First-principles data

Task: estimate the HSE06+D3 result for a 2D slab of zirconium(IV) sulfide (ZrS2) (R-3m, no. 166) (thickness of 2 layers).
Answer: theoretical direct gap E_g,dir 2.593 eV and harmonic average of the effective mass of holes over crystal directions 0.274 m_0

Task: estimate the HSE06 result for a (100)-oriented OSbYZn surface (P4/nmm, no. 129) (8.1 Å thick film).
Answer: theoretical direct gap E_g,dir 1.086 eV

Q: What does HISS give for tin(II) selenide (SnSe) (P21/m, no. 11)?
A: The theoretical direct gap E_g,dir is 1.258 eV and the harmonic average of the effective mass of holes over crystal directions is 0.138 m_0.
In experiments on SnSe (orthorhombic layered, Pnma), the smallest direct gap is 1.06 eV (single crystal, 300 K, spectroscopic ellipsometry). In experiments on SnSe (orthorhombic, Pnma), the hole mass is 0.15 m_e (density-of-states).

Q: What does LDA give for a (010)-oriented Cu2S3Si surface (Fdd2, no. 43) (16.5 Å thick film) (remark: doubtful: the result may owe much to the strain of another method's geometry)?
A: The theoretical direct gap E_g,dir is 1.171 eV.
Experiment gives bulk Cu2S3Si (Cc) a band gap of 2.56 eV (powder).